DFT results

Task: estimate the RPBE result for Co2SiO4 (Pnma, orthorhombic).
Answer: formation energy -1.39 eV/atom
As measured, Co2SiO4 (Pnma) has a formation enthalpy of -1408 kJ/mol (298 K).

Q: What does optB88-vdW give for kesterite-type ZnCu2GeS4?
A: The formation energy is -0.52 eV/atom.

Q: What does r2SCAN give for L21 AlMnCu2?
A: The formation energy is -0.23 eV/atom.

Q: What does PBEsol give for H3PO4 (P21/c, monoclinic)?
A: The formation energy is -1.63 eV/atom.
In the lab, it shows a formation enthalpy of -1279 kJ/mol (monoclinic).

Task: estimate the r2SCANh result for antifluorite PbMg2.
Answer: formation energy -0.21 eV/atom
Experimentally, it has a formation enthalpy of -52.72 kJ/mol.

Q: What does HSE06 give for ThOS (P4/nmm, tetragonal)?
A: The formation energy is -3.24 eV/atom.

Q: What does PBE0 give for Zr2Nd2O7 (Fd-3m, cubic)?
A: The formation energy is -3.62 eV/atom.
Measurements on Zr2Nd2O7 (Fd-3m) find a formation enthalpy of -967.24 kcal/mol, or -3.8131 eV/atom (298 K).

Task: estimate the PBE0 result for clathrate-I Au3Ba4Ge20.
Answer: formation energy -0.33 eV/atom

Task: estimate the r2SCANh result for chalcopyrite GaCuSe2.
Answer: formation energy -0.63 eV/atom
Experimentally, GaCuSe2 (I-42d) has a formation enthalpy of -316.6 kJ/mol.

Q: What does BLYP give for HoFeO3 (Pnma)?
A: The formation energy is -2.53 eV/atom.
In experiments on HoFeO3 (Pnma), the formation enthalpy is -1364 kJ/mol (298.15 K, solid-state electrochemical cells and DSC).

Q: What does B3LYP give for Ta4Na2O11 (R-3c, rhombohedral)?
A: The formation energy is -3.02 eV/atom.

Q: What does MS2 give for rock-salt SrTe?
A: The formation energy is -1.82 eV/atom.

Task: estimate the r2SCAN+D3 result for ZnY2BaO5 (Pnma, orthorhombic).
Answer: formation energy -3.21 eV/atom

Q: What does r2SCAN0 give for Tl2SeO4 (Pnma) (remark: it relaxed far from the starting structure)?
A: The formation energy is -0.89 eV/atom.
As measured, Tl2SeO4 (Pnma) has a formation enthalpy of -151 kcal/mol (298 K).

Task: estimate the BEEF-vdW result for LaCsP4O12 (P21, monoclinic).
Answer: formation energy -2.47 eV/atom

Q: What does r2SCAN give for Sr2YbNbO6 (P21/c)?
A: The formation energy is -3.29 eV/atom.